trigonal Mn3ReO8 [P-3m1] by r²SCAN -> modulus of rigidity (G) 75 GPa, elastic modulus 189 GPa
hexagonal VWN3 [P6_3mc] by r²SCAN -> mass per unit volume 8.46 g/cm^3, energy relative to competing phases 435 meV/atom, energy of cohesion 5.79 eV per atom, total density of states (TDOS) at EF 0.36 per eV per atom
orthorhombic In2Ta2O5 [Cmcm] by r²SCAN -> volume 18.1 Å³ per atom
orthorhombic Au2Hf2O5 [Pmn2_1] by r²SCAN -> mass per unit volume 10.90 g/cm^3, energy relative to competing phases 88 meV/atom, energy of cohesion 6.23 eV per atom, total density of states (TDOS) at EF 0.17 per eV per atom
Mn3Ni4Ge [P4/mmm] by r²SCAN -> B0 158 GPa
orthorhombic HfFeSi3 [Immm] by r²SCAN -> E_form -0.38 eV per atom
Ru4O9 [C2/c] by r²SCAN -> modulus of rigidity (G) 98 GPa, elastic modulus 253 GPa
(0001)-oriented trigonal Cs3Sb2Br6Cl3 surface [P-3m1] by r2SCAN+rVV10 -> ionization potential (IP) 5.71 eV
Hf2Ti3Co2Pd13 [P4/mmm] by r²SCAN -> modulus of rigidity (G) 95 GPa, elastic modulus 245 GPa
Sm2MoO6 [C2/c] by r2SCANh (remark: 4f levels left out) -> theoretical band-gap energy 3.29 eV
GeTeS [P21/c] by r²SCAN -> mass per unit volume 4.10 g/cm^3, energy relative to competing phases -8 meV/atom, energy of cohesion 3.27 eV per atom; vs measured: GeTeS (α): density = 5.1 g/cm³
cubic TiMoFe4 [F-43m] by r²SCAN -> spin-spiral energy gain over the lowest collinear state 0.0 meV per magnetic atom, spin-spiral rotation angle per unit length 0 ° per nm, angle away from parallel or antiparallel alignment for the spiral's nearest rotating spins 0.00 deg
monoclinic TaCo3CuAs4 [P2_1/m] by r2SCAN+rVV10 -> volume 13.9 Å³ per atom
RbSrSb [P4/nmm] by r2SCAN+rVV10 -> mass per unit volume 3.63 g/cm^3, energy relative to competing phases 29 meV/atom, energy of cohesion 2.81 eV per atom
orthorhombic LaSi3As5 [Cmcm] by r2SCAN+rVV10 -> E_form -0.35 eV per atom
CaTi3O6 [Ia-3] by r²SCAN -> B0 162 GPa
hexagonal AcCoNi4 [P-6m2] by PBEsol -> B0 143 GPa
rhombohedral CaMgTe2 [R-3m] by r2SCAN+rVV10 -> net spin moment 0.00 μB per atom
monoclinic SrCuCoF7 [C2/c] by r2SCAN+U -> maximum altermagnetic spin splitting 0.48 eV, mean altermagnetic band splitting 0.182 eV, energy of the lowest non-altermagnetic order relative to the lowest altermagnetic order 3.7 meV per magnetic atom
AuInS2 [Iba2] by r2SCAN+rVV10 -> volume 23.0 Å³ per atom
orthorhombic germanium selenide by HSE06 -> theoretical Eg (direct) 1.38 eV, theoretical band-gap energy (incl. SOC) 1.08 eV; vs measured: smallest direct gap = 1.21 eV (orthorhombic layered, 300 K, photoreflectance), band gap = 1.16 eV (orthorhombic)
monoclinic NiGe3 [P2_1] by r²SCAN -> volume 18.0 Å³ per atom
(100)-oriented cubic Ag3CuTeSe surface [I2_13] by r2SCAN+rVV10 (remark: perhaps lowered by a distortion) -> surface energy 0.54 J/m2
monoclinic Nb6Mn6BeSi3As2 [P2_1/m] by r²SCAN -> modulus of rigidity (G) 111 GPa, elastic modulus 273 GPa
tetragonal Cs2AuSn [I-4c2] by r²SCAN -> volume 42.9 Å³ per atom
orthorhombic NiSi (nickel monosilicide) [Pmmn] by r²SCAN -> E_form -0.41 eV per atom; vs measured: NiSi (Pnma): formation enthalpy = -89.6 kJ/mol, or -0.464 eV/atom (298 K)
rock-salt BaS [Fm-3m] by r2SCAN+rVV10 -> mass per unit volume 4.31 g/cm^3, energy relative to competing phases -327 meV/atom, energy of cohesion 5.10 eV per atom; vs measured: density = 4.25 g/cm³ (cubic, 298 K), cohesive energy = 918 kJ/mol (heats of formation)
tetragonal Zr2CrAg [P4mm] by r²SCAN (remark: the magnetic order is undecided) -> maximum local magnetic moment 2.63 Bohr magnetons, saturation magnetization 0.06 T, magnitude of the spin polarisation P at the Fermi energy 11 %
triclinic Bi2Ni2O5 [P-1] by r2SCAN+U+rVV10 -> E_form -1.20 eV per atom
Ga2GeO5 [P-1] by r²SCAN -> net spin moment 0.00 μB per atom
Sc2VNiOs4B2 [P4/mbm] by PBEsol -> mass per unit volume 12.94 g/cm^3, energy relative to competing phases -10 meV/atom, total density of states (TDOS) at EF 0.49 per eV per atom
orthorhombic Ga2TiO4Se [Pba2] by r2SCAN+U+rVV10 -> mass per unit volume 5.18 g/cm^3, energy relative to competing phases 141 meV/atom